Computed values

GeSiCSn (Pmm2) by GGA-PBE → density of states within about 0.2 eV of the Fermi level 0.368 states/eV per atom, mean Fermi velocity 7.191 10⁵ m/s
TiSiC2 (P3m1), uniaxially strained by +3% along [1-100] by GGA-PBE → volume 12.0 Å³ per atom
Ba2AlNbO6 (P4/mmm) by DFT-LDA (remark: doubtful: it includes the strain energy of another functional's geometry) → formation energy -3.44 eV per atom
LuYAl2O6 (Imm2) by r2SCAN+D3(BJ) → lowest optical phonon at the zone centre (negative if imaginary) 83.02 cm⁻¹, mean electronic relative permittivity 3.918, long-wavelength refractive index (mean over directions) 1.979
Se (C2/m), at 1 gigapascals by PBE+D3 (remark: doubtful) → density of states within about 0.2 eV of the Fermi level 0.252 states/eV per atom
InVO4 (Cmmm) by GGA-PBEsol → hole mass (harmonic mean over directions) 1.889 m_e
BAlAsBi (P3m1) by GGA-PBE → density 5.945 g/cm³, mean distance to the nearest neighbour 2.278 Å, lattice constant a 3.952 Å, lattice constant c 6.643 Å, mean distance from the Bi site to its 3 nearest neighbours 2.429 Å
Na2ZnSiO4 (C2221) by HSE06@PBE → computed smallest direct gap 5.207 eV
Pb2ZrTiO6 (P4/mmm), at 6 gigapascals by r²SCAN → change in volume -3.109 %
BaSrHfSnO6 (F-43m) by TPSS → volume 14.2 Å³ per atom
zircon-type ScPO4 (I41/amd), +1.5% uniaxial strain along [110] by GGA-PBEsol (remark: without LO-TO splitting) → highest zone-center phonon 1052 cm⁻¹
Na5MnO5 (C2/c), without spin polarization by HSE → computed smallest direct gap 1.636 eV
Zr3Ta3C4 (P3m1) by GGA-PBEsol → density 10.17 g/cm³, mean distance to the nearest neighbour 2.202 Å, lattice constant a 3.198 Å, lattice constant c 15.95 Å, mean distance from the Ta site to its first shell of neighbours 2.198 Å
Cd3ZnO4 (C2/m) by r²SCAN (remark: doubtful: it includes the strain energy of another functional's geometry) → energy relative to the C2/m order -0.008 meV/atom
TiO2-B, (010) biaxial strain, ε∥ = +2.4%, ε⊥ = 0 by GFN1-xTB (tight binding) → computed smallest direct gap 2.135 eV; vs experiment: unstrained TiO2 (anatase, I41/amd): smallest direct gap 3.5 eV
HgCePd (P-62m) by PET-OMat-S (machine-learned potential) → volume 22.9 Å³ per atom
rock-salt LiCl (Fm-3m) by PBE+D3 → formation energy -2.00 eV per atom; vs experiment: formation enthalpy -2.12 eV/atom (298 K, thermochemical tables)
InMnO3 (P63/mmc), lattice parameters set to InCoO3 values by PW91 → density of states within about 0.2 eV of the Fermi level 0.191 states/eV per atom, spin polarisation near the Fermi level 21.21 %, largest spin moment on one atom 3.527 μB; vs experiment: InMnO3 (P63cm): ordered moment 3.25 μB (for Mn, at 1.5 K, by neutron diffraction, on a powder)
HfTi2Nb2N5 (R3m), -3% uniaxial strain along [11-20] by GGA-PBEsol → volume 10.1 Å³ per atom
GeMnAlO4 (Pnma) by r²SCAN → computed gap between filled and empty bands at the mesh's k-points, which can be wider than the band gap (0 if under 0.1 eV) 0.69 eV
MoCoSi (F-43m), lattice parameters set to HfCoSi values by GGA-PBE → magnetic moment 0.27 μB per atom
2H-CuGaO2 (P63/mmc) by DFT-LDA (remark: without LO-TO splitting) → highest zone-center phonon 790 cm⁻¹; vs experiment: CuGaO2 (rhombohedral delafossite, R-3m): highest zone-centre phonon 729 cm⁻¹ (Raman spectroscopy)
InS, sheet, +1.5% biaxial strain in its plane by revPBE+D3(BJ) → energy relative to the unstrained cell 3.352 meV/atom, mean in-plane stress, positive in tension 1.074 N/m
Ta2NbCN2 (Pm), (100)-plane biaxial strain: +3% by PET-OMat-S (machine-learned potential) → energy relative to the unstrained cell 36.10 meV/atom, mean in-plane stress, positive in tension 14.92 GPa